Calculated properties

Zr6MnZn5 intermetallic (Immm) by r2SCAN meta-GGA -> net moment 0.00 μB/atom
copper vanadium oxide (CuVO4) (Imma) by AMSET without the carriers' screening of phonons (r2SCAN's bands fitted to HSE06's, with spin-orbit coupling) -> mobility of electrons at 600 K by AMSET 1 cm²/(V s), peak power factor with electrons at 600 K by AMSET 3.6 μW/(cm K²), Seebeck coefficient with 10¹⁹ electrons per cm³ at 600 K by AMSET -584 μV/K, peak figure of merit with electrons at 600 K for an assumed lattice 0.21, mobility of electrons at 600 K by AMSET along the second-best axis 0.0 cm²/(V s), rate at which polar phonons scatter electrons in the pure crystal at 600 K 700.6 per ps
tetradymite-type Bi2Te2Se (R-3m) by r2SCAN+D4 -> energy of formation -0.35 eV/atom; vs experimental value: formation enthalpy = -102 kJ/mol, or -0.211 eV per atom (at 298 K, by electromotive force measurements)
calcium lanthanum nitride (Ca7LaN3) (P3m1) by rev-vdW-DF2 -> volume 26.1 Å³/atom
Heusler Pd2HfIn by r2SCAN meta-GGA -> energy of formation -0.73 eV/atom
ordered HgSe0.75S0.25(210) surface (Pmn21) by r2SCAN+rVV10 (remark: perhaps lowered by a distortion) -> surface energy 0.27 J/m2
calcium lanthanum telluride (Ca4LaTe5) (I4/m) by r2SCAN+rVV10 -> volume 32.2 Å³/atom
ferroelectric orthorhombic HfO2 by Boltzmann equation in r2SCAN -> share of the lattice thermal conductivity that is tunnelling between modes at 300 K by the Boltzmann equation in r2SCAN 3.39 %, ratio of the best direction's lattice thermal conductivity to the worst's at 300 K by the Boltzmann equation in r2SCAN 1.20, lattice thermal conductivity in its worst direction at 300 K by the Boltzmann equation in r2SCAN 10.26 W/(m K), mean width of the phonons, as a share of their frequency, at 300 K by the Boltzmann equation in r2SCAN 1.66 %, mean lattice thermal conductivity in r2SCAN at 300 K 11.02 W/(m K); vs experimental value: HfO2 (phase not stated): thermal conductivity = 1.7 W/(m K)
KLiTe (P4/nmm) by DD-RSH-CAM with spin-orbit coupling -> theoretical band gap 3.87 eV
Y3Pd2Au3 intermetallic (P-62m) by r2SCAN, with independent particles -> film's extinction coefficient k at 248 nm 1.82, film's refractive index n at 248 nm 1.86
Rb3Nb(O2)4 (I-42m) by r2SCAN meta-GGA -> shear modulus 16 GPa, Young's modulus 41 GPa
strontium calcium oxide (SrCa2O3) (P-3m1) by HSE06 hybrid DFT -> energy of formation -2.90 eV/atom